First-principles data

rVV10 run on α-NbO2 (I4_1/a) finished: calculated largest spacing between adjacent energy levels near the Fermi level = 0.453 eV, calculated occupied-unoccupied gap = 0.453 eV [experiment: band gap = 0.88 eV]
DFT-HSE06 run on Ga2AlBN4 (P-42m), neutral vacancy on the N sublattice (V_N), 32-atom cell finished: calculated largest spacing between adjacent energy levels near the Fermi level = 2.792 eV, calculated occupied-unoccupied gap = 1.053 eV, M_tot per cell = 1 μ_B, highest spin magnetic moment among all atomic sites = 0.159 μ_B
DFT-HSE06 run on Cu2HgSiS2Te2 (C2) finished: calculated largest spacing between adjacent energy levels near the Fermi level = 1.094 eV, calculated occupied-unoccupied gap = 1.094 eV
DSH run on AlB2P2As (P21) finished: calculated largest spacing between adjacent energy levels near the Fermi level = 0.899 eV, calculated occupied-unoccupied gap = 0.899 eV
DFT-HSE06 run on Al3BP3As (Pmm2), Se substituting for As, 1 in 4 finished: calculated largest spacing between adjacent energy levels near the Fermi level = 1.338 eV, calculated occupied-unoccupied gap = 0.000 eV
DFT-PBEsol run on CuBS2 (I-42d), Pb substituting for Cu (Pb_Cu), 1 in 8 finished: calculated largest spacing between adjacent energy levels near the Fermi level = 0.398 eV, calculated occupied-unoccupied gap = 0.000 eV [experiment: undoped CuBS2 (I-42d): band gap = 3.61 eV (powder, UV-Vis diffuse reflectance)]
DFT-r2SCAN run on Y6IrO12 (yttrium iridium oxide) (R-3) finished: calculated largest spacing between adjacent energy levels near the Fermi level = 2.602 eV, calculated occupied-unoccupied gap = 0.986 eV
DFT-HSE06 run on HfPt4S2Se8, isolated sheet finished: calculated largest spacing between adjacent energy levels near the Fermi level = 1.520 eV, calculated occupied-unoccupied gap = 1.520 eV
DFT-HSE06 run on Sc3InAl2N6 (Pmmm), Sn substituting for Al, 1 in 8 finished: calculated largest spacing between adjacent energy levels near the Fermi level = 1.960 eV, calculated occupied-unoccupied gap = 0.000 eV
DFT-HSE06 run on MgMoN2 (P63/mmc), As substituting for Mg, 1 in 8 finished: calculated largest spacing between adjacent energy levels near the Fermi level = 1.097 eV, calculated occupied-unoccupied gap = 0.000 eV
DFT-HSE06 run on SrNiTeO6 (P312), neutral H interstitial (H_i), 27-atom cell finished: calculated largest spacing between adjacent energy levels near the Fermi level = 2.511 eV, calculated occupied-unoccupied gap = 2.511 eV, M_tot per cell = 1 μ_B, highest spin magnetic moment among all atomic sites = 0.888 μ_B
DFT-PBEsol run on Cs2PdH2 (cesium palladium hydride) (I4/mmm), Rb substituting for Cs (Rb_Cs), 1 in 10 finished: calculated largest spacing between adjacent energy levels near the Fermi level = 1.293 eV, calculated occupied-unoccupied gap = 1.293 eV